## Ag2I3Br (20-1) surface (P21/m, no. 11)
r²SCAN+rVV10 results
surface energy per unit area: 0.20 J/m2

## Hf3Nb2Ga3 (11-22) surface (P63/mcm, no. 193)
r²SCAN results
surface energy per unit area: 2.22 J/m2

## Al2Te2Se (Imm2, no. 44)
HSE06 results
calculated electronic band gap: 2.70 eV

## Rh5AgZn6 (Immm, no. 71)
r²SCAN results
shear modulus: 74 GPa
modulus of elasticity: 195 GPa

## Nb4CoSi (P4/mcc)
PBEsol results
V/N: 15.6 Å3/atom

## TiVCu (P4/nmm, no. 129)
r²SCAN results
V/N: 14.0 Å3/atom

## MnRh2O4 (Fd-3m)
r²SCAN+U results
heat of formation: -1.33 eV atom⁻¹

## CaLaCrMoO6 (Pc, no. 7)
r²SCAN+U results
bulk modulus K: 186 GPa

## manganese(II) arsenate (P21/c, no. 14)
derived from the RPA on the spins' coupling (on r²SCAN+U's orbitals) results
magnitude of the RPA energy difference between FM and the most stable non-FM spin configuration: 8 meV per magnetic atom

## AgCd2AlS4 (Pmn21, no. 31), light: 638, lifetime: 1, gap: HSE06, bands: semilocal
HSE06, with r²SCAN's spin-orbit correction results
calculated absorber band gap in the cell: 2.64 eV

## Fe7Al12 (010) surface (P-1, no. 2)
r²SCAN results
surface energy per unit area: 1.74 J/m2

## MgZnNiMnTi4O12 (P1)
r²SCAN+U results
V/N: 10.4 Å3/atom

## Ta3Se2 (I4/mmm, no. 139)
r²SCAN+rVV10 results
V/N: 19.4 Å3/atom

## ScMn6Sn6 (P6/mmm)
r²SCAN results
shear modulus: 50 GPa
modulus of elasticity: 119 GPa

## MgAl2GeN4 (I-42m)
HSE06 results
calculated smallest direct gap: 4.70 eV

## Re2C (P63/mmc), (20-21) surface
r²SCAN results
electron work function: 5.06 eV

## Cs2CdSnTe4 (I-42m, no. 121)
derived from DFT (r²SCAN) results
band gap of the r2SCAN starting point for G0W0: 1.18 eV

## rubidium manganate (Pnma, no. 62)
r²SCAN+U results
calculated electronic band gap: 0.35 eV

## chromium tantalate (I41md, no. 109)
r²SCAN+U results
V/N: 10.9 Å3/atom

## TiTa2B2 (P4/mbm, no. 127)
PBEsol+DMFT at 600 K with a fixed double counting, paramagnetic results
PM-state E_gap (DMFT): 0.0 eV
mass enhancement m*/m from DFT+DMFT: 1.10
coefficient of the T-linear electronic heat capacity per formula unit in DMFT: 8.0 mJ/(mol K²)
maximum root-mean-square z component of the instantaneous local moment in DMFT: 1.58 μ_B
largest dynamically screened local magnetic moment along a single axis in the paramagnetic phase (DMFT): 0.20 μ_B

## NaLiV2O6 (C2/c, no. 15)
r²SCAN results
V/N: 12.5 Å3/atom
observed: volume = 13.27 Å³/atom (diffraction)

## La2RhGe3 (P6/mmm, no. 191)
r²SCAN results
V/N: 22.9 Å3/atom

## AuScO2 (P63/mmc, no. 194)
r²SCAN results
heat of formation: -2.43 eV atom⁻¹

## LiAlGeSe4 (I-4, no. 82)
r²SCAN+rVV10 results
D_calc: 4.13 g/cm^3
energy relative to competing phases: 11 meV/atom
cohesive energy E_c: 3.72 eV atom⁻¹

## MnAl2Te4 (I-42m, no. 121)
r²SCAN+rVV10 results
D_calc: 4.70 g/cm^3
energy relative to competing phases: 11 meV/atom
cohesive energy E_c: 3.53 eV atom⁻¹

## Ca2Mg2As2O (I4/mmm, no. 139)
diffusion Monte Carlo on cohesion (with LDA's fixed nodes) results
DMC cohesive energy: 3.87 eV atom⁻¹

## Mn3Ge2 (R-3m, no. 166)
r²SCAN results
bulk modulus K: 73 GPa

## V5Ge4 (Pnma, no. 62), u: 3.1, j: 0.48, double counting: fixed, bands: pbesol, kelvin: 600
PBEsol+DMFT at 600 K with U = 3.1 eV, J = 0.48 eV and a fixed double counting, paramagnetic results
PM-state E_gap (DMFT): 0.0 eV
mass enhancement m*/m from DFT+DMFT: 1.26
coefficient of the T-linear electronic heat capacity per formula unit in DMFT: 29.9 mJ/(mol K²)
largest dynamically screened local magnetic moment along a single axis in the paramagnetic phase (DMFT): 0.42 μ_B
maximum root-mean-square z component of the instantaneous local moment in DMFT: 1.87 μ_B

## scandium zirconate (1-20) surface (P-1, no. 2)
r²SCAN results
surface energy per unit area: 1.16 J/m2

## La2Mn2O3Se2 (I4/mmm, no. 139)
r²SCAN results
magnetisation μ_0M computed with the r²SCAN functional: 0.00 T

## TiNiAs (Pnma, no. 62), compare: elements
RPBE results
V_0 (RPBE): 14.23 Å3/atom
RPBE formation energy: -0.714 eV atom⁻¹

## orthorhombic manganese orthovanadate, u: 3.5, double counting: following, bands: pbesol, kelvin: 600
PBEsol+DMFT at 600 K with U = 3.5 eV results
DMFT magnetic-ion character of the band-edge states (lesser of the two edge values, 0 if there is no gap or a broad band defines it): 5 %